First-principles data

- SiC (space group Cm, #8): r2SCAN formation energy 0.35 eV per atom [lab value: SiC (phase not stated): formation enthalpy = -15 kcal/mol, or -0.325 eV/atom (298 K)]
- D03 Cu3Al (space group Fm-3m, #225): MACE-MPA-0 (machine-learned potential) volume 12.5 Å³ per atom
- PbSnAs2 (space group R3m): PBE+D3(BJ) volume 33.8 Å³ per atom
- AlVC2 (space group P3m1, #156), (0001) plane strained biaxially by +2%: PBE volume 11.6 Å³ per atom
- Si2GeO6 (space group C2), +1% uniaxial strain along [010]: GW (G0W0@PBE) calculated smallest direct gap 7.990 eV
- Ta2O5 (space group Cm, #8), ε_[001] = +0.8%, uniaxial: PBE lattice constant a 12.76 Å, lattice constant b 7.063 Å, lattice constant c 7.267 Å, density 7.930 g/cm³, mean distance to the nearest neighbour 1.952 Å, shortest distance from Ta to its first shell of neighbours 1.872 Å [lab value: unstrained Ta2O5 (phase not stated): density = 8.2 g/cm³ (printed as specific gravity)]
- antifluorite Mg2Ge (space group Fm-3m): PBEsol bulk modulus 53 GPa [lab value: bulk modulus = 54.6 GPa (single crystal, from measured single-crystal elastic constants)]
- Nb2CO (space group P-6m2, #187), at 15 gigapascals: PBEsol volume 10.5 Å³ per atom
- NbWS4 (space group P-3m1): LDA (remark: doubtful) density of states within about 0.4 eV of the Fermi level 0.344 states/eV per atom
- FePt2Ni (space group P4/mmm, #123), applied [100]–[001] shear of +2.25%: TPSS density of states within about 0.2 eV of the Fermi level 0.686 states/eV per atom, mean Fermi velocity 3.979 10⁵ m/s, spin polarisation near the Fermi level -53.51 %, largest spin moment on one atom 3.359 μB
- TeMoO6 (space group P4/mmm), at 5 GPa: PBEsol volume 13.3 Å³ per atom
- Fe3MnNi2B6 (space group Amm2, #38): MACE-MPA-0 (machine-learned potential) formation energy -0.33 eV per atom
- rhombohedral BaTiO3 (space group R3m, #160), ε_[1-100] = -3.6%, uniaxial: GW (G0W0@PBE) calculated band gap 4.12 eV [lab value: unstrained BaTiO3 (P4mm): band gap = 3.4 eV (bulk)]
- NbMn2Al (space group Fm-3m): AM05 net magnetic moment 0.50 μB per atom
- HfNb2N3 (space group P-3m1, #164): AM05 volume 10.7 Å³ per atom
- AuTlO2 (space group P63/mmc, #194): SevenNet-0 (machine-learned potential) volume 17.2 Å³ per atom
- RbLi2CuS2 (space group P-6m2): PBEsol volume 19.5 Å³ per atom
- SnAs (space group Fm-3m, #225), using the SnSb cell parameters: optB86b-vdW elastic constant C44 21.32 GPa, Poisson's ratio (Hill average) 0.141, longitudinal speed of sound in a polycrystal 3.095 km/s, transverse speed of sound in a polycrystal 2.000 km/s, elastic Debye temperature 212.4 K
- Mg4Hf2SiGeN8 (space group P1): RPBE calculated smallest direct gap 3.013 eV
- Cs2PbSnBr6 (space group Fm-3m), +1.6% uniaxial strain along [001], other dimensions held: revTPSS mean electron effective mass 0.19 electron masses
- SnGeSi4N8 (space group Pm): PBE mean electron effective mass 0.42 electron masses
- ordered Ge0.2Si0.8C (space group I-4, #82): MACE-MPA-0 (machine-learned potential) volume 10.9 Å³ per atom
- LiOH (space group P4/nmm, #129): r2SCAN+D4 mean electron effective mass 0.67 electron masses
- Cs4Sb3Br3 (space group Cm, #8): PBE volume 48.5 Å³ per atom